{"compound": "cubic ScF3", "experiment": "volume 16.15 Å³/atom (300 K, diffraction)", "method": "DFT-PBE", "cell volume per atom [Å³/atom]": 17}
{"compound": "NbSiC2", "space_group": "#156", "system": "-1% biaxial strain in the (0001) plane", "method": "DFT-r2SCAN", "strain perpendicular to the (0001) plane [%]": 0.657}
{"compound": "KHF2", "space_group": "#140", "system": "-1.2% biaxial strain in the (110) plane", "experiment": "unstrained KHF2 (I4/mcm): volume 13.68 Å³/atom (diffraction)", "method": "PET-OMAD-S (machine-learned potential)", "cell volume per atom [Å³/atom]": 13}
{"compound": "ordered K1.5Li0.5ZnS2", "space_group": "#44", "system": "at 5 GPa", "method": "GLLB-SC", "remark": "doubtful", "directionally averaged hole effective mass (harmonic mean) [m_0]": 0.842}
{"compound": "NbFe6Ge6", "space_group": "P6/mmm", "system": "+1.5% shear strain between [1-100] and [0001]", "method": "DFT-PBE", "calculated band gap [eV]": 0.0}
{"compound": "ReFe3Ge8", "space_group": "#21", "method": "DFT (LDA)", "ΔEf [eV/atom]": -0.1}
{"compound": "TiMoCN", "space_group": "#156", "method": "DFT-PBE", "unit cell dimension a [Å]": 2.949, "unit-cell edge length c [Å]": 5.486, "density ρ [g/cm³]": 6.823, "mean nearest-neighbour distance [Å]": 2.154, "minimum distance from Mo to its nearest neighbors [Å]": 2.170, "longest Mo–neighbour distance in the first coordination sphere [Å]": 2.241}
{"compound": "PdRu5GeSi5", "space_group": "Pmm2", "system": "on the lattice of PdNi5GeSi5", "method": "DFT-PBEsol", "mean nearest-neighbour distance [Å]": 2.281, "average Ru-site bond length (10 nearest neighbors) [Å]": 2.551}
{"compound": "ordered Sn0.5Ge0.5O2", "space_group": "#65", "system": "+1.5% uniaxial strain along [001]", "method": "rigid-ion Morse (force field)", "cell volume per atom [Å³/atom]": 11}
{"compound": "MgMnSeTe", "space_group": "#25", "method": "DFT-r2SCAN", "electron effective mass [m_0]": 0.48}
{"compound": "CaZn4Cu", "space_group": "#65", "system": "-0.75% biaxial strain in the (001) plane", "method": "DFT-PBEsol", "unit cell dimension a [Å]": 5.228, "lattice parameter b [Å]": 8.908, "unit-cell edge length c [Å]": 4.154, "density ρ [g/cm³]": 6.268, "mean nearest-neighbour distance [Å]": 2.613, "minimum distance from Ca to its nearest neighbors [Å]": 2.972}
{"compound": "TaTiO4", "space_group": "#65", "system": "-1.5% biaxial strain in the (100) plane", "method": "MACE-MPA-0 (machine-learned potential)", "strain energy Es [meV atom⁻¹]": 7.087, "average in-plane stress (tensile positive) [GPa]": -7.065}